Calculated properties

ordered Sn0.6Si0.4 [Imm2, orthorhombic] / PET-OMAD-S (machine-learned potential) / average volume per atom 28.2 A^3/atom
LaInCN2O2 [P3m1], on the lattice of LaYCN2O2 / DFT (r2SCAN) / computed min. direct gap 2.603 eV
L12-ordered Au3Cu, +2% biaxial strain in the (110) plane / mBEEF / average volume per atom 15.9 A^3/atom; vs expt.: unstrained Au3Cu (Pm-3m): volume = 15.58 Å³/atom (diffraction)
Ga2Al2N3As [Cmm2] / DFT (PBEsol) / VRH shear modulus G 73.79 GPa / Young's modulus (Voigt–Reuss–Hill average) 188.5 GPa / ν_H 0.278 / empirically predicted hardness H_V 11.14 GPa / longitudinal acoustic velocity (polycrystalline average) 7.061 km/s / polycrystalline transverse sound velocity 3.918 km/s
ordered Ge0.25Si0.75 [P3m1, trigonal] / WC / computed E_gap 0.29 eV
Ba2CaTa2O8 [R-3m, rhombohedral] / r2SCAN+D3(BJ) / electron effective mass m* 0.46 m_e
MgScHf [I4mm, tetragonal] / DFT (PBEsol) / minimum optical phonon frequency ω_min at the Γ point (imaginary modes negative) 166.8 cm⁻¹ / phonon contribution to the basal-plane electrical resistivity at room temperature 30.87 μΩ cm / phonon-limited electrical resistivity ρ_c at room temperature 61.35 μΩ cm / e-ph coupling constant 0.298 / electron MFP at room temperature 8.467 nm
Mg2Hg2S3Se [R3m, rhombohedral], on the lattice of Mg2Cd2S3Se / hybrid DFT (HSE06) (remark: without LO-TO splitting) / highest optical phonon frequency at Γ 368 cm⁻¹
MgAu2F8 [C2/m] / rVV10 / average volume per atom 14.1 A^3/atom; vs expt.: MgAu2F8 (P21/c): volume = 14.02 Å³/atom (diffraction)
BaSr5SPo3Te2 [Cm, monoclinic] / hybrid DFT (HSE06) / computed min. direct gap 2.352 eV
B1 cadmium selenide, +2% biaxial strain in the (001) plane / DFT (PBEsol) / near-Fermi-level density of states (DOS, window half-width ≈ 0.2 eV) 0.295 states/eV per atom / average Fermi velocity 4.092 10⁵ m/s / Drude plasma energy ħω_p averaged over directions 2.115 eV / ab-plane unscreened plasma frequency 2.034 eV / free-carrier plasma energy in the c direction 2.267 eV / ρ × λ (directional average) 44.76 10⁻¹⁶ Ω m²
NbPt [Amm2, orthorhombic], -0.5% uniaxial strain along [001] / DFT (PBEsol) / average volume per atom 16.1 A^3/atom
Mg2Zn2SeTe3 [P-4m2, tetragonal] / vdW-DF / VRH shear modulus G 16.85 GPa / Young's modulus (Voigt–Reuss–Hill average) 44.23 GPa / elastic constant C11 64.83 GPa / elastic constant C12 19.71 GPa / elastic constant C13 32.56 GPa
CO2 [Pnma], at 3 GPa / r2SCAN+D3(BJ) (remark: doubtful) / minimum optical phonon frequency ω_min at the Γ point (imaginary modes negative) 61.79 cm⁻¹
Ba3Zn2Sb4 [C2/m] / hybrid DFT (HSE06) / enthalpy of formation -0.90 eV per atom
LaIrGe3 [I4mm, tetragonal] / optB88-vdW / average volume per atom 21.0 A^3/atom
HfTi2Au [P4/mmm, tetragonal], on the lattice of HfZr2Au / DFT (r2SCAN) / near-Fermi-level density of states (DOS, window half-width ≈ 0.2 eV) 1.090 states/eV per atom / average Fermi velocity 2.022 10⁵ m/s
SiC [Imm2], -0.8% biaxial strain in the (100) plane / PET-OMat-S (machine-learned potential) / average volume per atom 10.8 A^3/atom; vs expt.: unstrained SiC (R3m): volume = 10.35 Å³/atom (diffraction)
Ba2TcH7 [Cm, monoclinic] / DFT (r2SCAN) / enthalpy of formation -0.52 eV per atom
Cu2Ge4Sb5As [Cm, monoclinic] / SevenNet-0 (machine-learned potential) / average volume per atom 27.6 A^3/atom
ordered MgS0.5Te0.5 [R3m, rhombohedral] / r2SCAN+SOC / computed E_gap 1.87 eV
GaBiS3 [P21/m, monoclinic] / DFT (PBEsol) / hole effective mass (harmonic mean over directions) 0.580 m_e / VRH shear modulus G 18.13 GPa / Young's modulus (Voigt–Reuss–Hill average) 47.41 GPa / maximum zone-centre vibrational frequency of the computational cell 331.6 cm⁻¹ / ν_H 0.308 / longitudinal acoustic velocity (polycrystalline average) 3.498 km/s
AlBPSb [P3m1], +2% biaxial strain in the (0001) plane / DFT (r2SCAN) / lattice parameter a 3.843 Å / cell parameter along the c axis 6.323 Å / density ρ 3.913 g/cm³ / mean NN distance 2.183 Å / shortest bond length from B to its first coordination sphere 2.003 Å / longest B bond length in the first coordination shell 2.003 Å
ScGaAlN3 [P3m1, trigonal], +1% uniaxial strain along [1-100] / DFT (r2SCAN) / lattice parameter a 3.047 Å / cell parameter along the c axis 7.339 Å / density ρ 5.205 g/cm³ / mean NN distance 2.105 Å / shortest bond length from Sc to its first coordination sphere 2.192 Å / longest Sc bond length in the first coordination shell 2.210 Å
PtRh3 [Pmm2, orthorhombic] / DFT (PBEsol) / intrinsic resistivity at 300 K 13.2 μΩ cm
LuCuIn3 [I4mm, tetragonal] / MS-PBEl (remark: doubtful: it includes the strain energy of another functional's geometry) / enthalpy of formation -0.19 eV per atom
RuRh3Al4 [P4/mmm, tetragonal] / MACE-MPA-0 (machine-learned potential) / minimum optical phonon frequency ω_min at the Γ point (imaginary modes negative) 94.16 cm⁻¹
In4P2NSb [Pmm2, orthorhombic] / mBEEF / computed E_gap 0.00 eV
Cu2Ga2O5 [R3m, rhombohedral] / SevenNet-l3i5 (machine-learned potential) / minimum optical phonon frequency ω_min at the Γ point (imaginary modes negative) 35.34 cm⁻¹
Sc2AgAl [Cmcm, orthorhombic], on the lattice of Sc2AgZn / r2SCAN+D3(BJ)-ATM / near-Fermi-level density of states (DOS, window half-width ≈ 0.2 eV) 0.660 states/eV per atom
Ta3Cr5 [P4/mmm, tetragonal] / mBEEF / near-Fermi-level density of states (DOS, window half-width ≈ 0.2 eV) 0.582 states/eV per atom
aluminum monoselenide [C2/m, monoclinic] / rev-vdW-DF2 / E − E(R3m) 53.92 meV atom⁻¹